Simulation summary

Q: What does vdW-DF2 give for Mo3TiS6Te2 (P3m1, No. 156) (+0.8% biaxial strain parallel to (0001))?
A: The density of states within about 0.4 eV of the Fermi level is 0.251 states/eV per atom.

Q: What does SevenNet-l3i5 (machine-learned potential) give for PdZr2Si2 (P4/mbm, No. 127)?
A: The bulk modulus is 139 GPa.

Task: estimate the HSE06+D3 result for C4H6N4O3S2 (P-1, No. 2).
Answer: lattice constant a 5.269 Å, lattice constant b 8.927 Å, lattice constant c 9.362 Å, density 1.808 g/cm³, mean distance to the nearest neighbour 1.219 Å and shortest distance from H to its first shell of neighbours 1.020 Å
Experimentally, it has a = 5.282, b = 8.929, c = 9.352 Å (single crystal, 100 K, single-crystal X-ray diffraction, on the paper's own axes).

Q: What does MS-PBEl give for Bi3La6PTe2 (C2/m, No. 12) (remark: doubtful: it includes the strain energy of another functional's geometry)?
A: The energy of formation is -1.40 eV per atom.

Task: estimate the DFT (r2SCAN) result for Ca2P2O7 (C2/m).
Answer: hole mass (harmonic mean over directions) 2.537 m_e and highest zone-centre vibration of the computed cell 1177 cm⁻¹

Q: What does rSCAN give for Sn3HfS7Se (R3m, No. 160)?
A: The mean electron mass is 0.42 electron masses.

Q: What does DFT (PBEsol) give for Pb2ScNaO6 (R3, No. 146)?
A: The bulk modulus is 111 GPa.

Task: estimate the hybrid DFT (HSE06) result for Sn2NbTe6 (C2/m, No. 12) (remark: doubtful: it includes the strain energy of another functional's geometry).
Answer: energy of formation -0.17 eV per atom

Task: estimate the MACE-MPA-0 (machine-learned potential) result for Al6WTi (C2/m, No. 12) (remark: without LO-TO splitting).
Answer: top optical phonon 350 cm⁻¹

Q: What does SevenNet-0 (machine-learned potential) give for Ni2PtMo3 (Cmmm, No. 65) (remark: doubtful: it relaxed to a cell whose proportions differ from the given one's by over 8%)?
A: The volume is 13.8 Å³ per atom.

Task: estimate the PET-OMat-S (machine-learned potential) result for Pb3CaGe2O8 (C2, No. 5).
Answer: volume 16.2 Å³ per atom

Q: What does PBE+U give for Co2Cs2Si2O7 (Pnn2, No. 34)?
A: The volume is 18.8 Å³ per atom.